{"formula": "FeAsS", "sg": "P21/c, monoclinic", "xc": "PET-OMAD-S (machine-learned potential)", "isotropic shear modulus μ (Hill approximation) [GPa]": 111.2, "VRH Young's modulus [GPa]": 267.3, "polycrystalline Poisson's ratio ν (Hill average)": 0.201, "longitudinal wave velocity of the polycrystalline aggregate [km s⁻¹]": 6.775, "polycrystalline shear wave velocity [km s⁻¹]": 4.143, "θD from elastic constants [K]": 566.4}
{"formula": "AuAg2Ti", "sg": "Fmmm, orthorhombic", "xc": "EAM (force field)", "remark": "doubtful: the cell and its end members may not have kept one structure", "ΔH_mix relative to TiAu3 (I4/mmm) and TiAg3 (I4/mmm) [meV/atom]": -13.06}
{"formula": "TiPd2", "sg": "I4/mmm", "case": "+3% uniaxial strain along [100]", "xc": "HSE06", "remark": "doubtful", "ΔE vs. the undeformed cell [meV/atom]": -5.353}
{"formula": "Zn2CaP2", "sg": "P-3m1, trigonal", "case": "biaxially strained by +1.5% in the (0001) plane", "xc": "GGA-PBEsol", "V/N [A^3/atom]": 19, "experiment": "unstrained Zn2CaP2 (P-3m1): volume 19.31 Å³/atom (diffraction)"}
{"formula": "ordered Sn0.5Ge0.2Si0.3", "sg": "Imm2, orthorhombic", "case": "ε_biax = -2.4% in the (100) plane, all other strains zero", "xc": "r²SCAN", "remark": "without LO-TO splitting", "highest Γ-point phonon frequency [1/cm]": 428}
{"formula": "NaAg3ZrSe4", "sg": "P-43m", "xc": "LDA", "V/N [A^3/atom]": 26}
{"formula": "Si3Ge5", "sg": "P-43m", "xc": "r²SCAN", "theoretical density [g/cm³]": 4.285, "average nearest-neighbour interatomic distance [Å]": 2.410, "unit-cell parameter a [Å]": 5.576, "mean separation ⟨d⟩ between germanium and its 4 closest neighbors [Å]": 2.420, "mean separation ⟨d⟩ between silicon and its 4 closest neighbors [Å]": 2.406}
{"formula": "SnWO4", "sg": "Pnna, orthorhombic", "case": "ε_biax = +1.5% in the (001) plane, all other strains zero", "xc": "DD-r2SCANH", "computed smallest direct gap [eV]": 2.958, "experiment": "unstrained SnWO4 (β, cubic, P213): band gap 2.6 eV"}
{"formula": "HgNiBa2", "sg": "R3m, rhombohedral", "xc": "r²SCAN", "theoretical density [g/cm³]": 5.672, "average nearest-neighbour interatomic distance [Å]": 3.032, "unit-cell parameter a [Å]": 4.617, "avg. NN distance at the Hg site (3 neighbors) [Å]": 2.666}
{"formula": "SnSi2", "sg": "I-4m2, tetragonal", "xc": "PET-OMAD-S (machine-learned potential)", "V/N [A^3/atom]": 24}
{"formula": "InAgGeO4", "sg": "I-4, tetragonal", "xc": "GGA-PBEsol", "remark": "doubtful", "direction-averaged hole mass mh (harmonic mean) [m_0]": 3.158}
{"formula": "wurtzite ZnO", "xc": "HSE06", "computed Eg [eV]": 2.5, "experiment": "band gap 3.3 eV (adamantine, 300 K)"}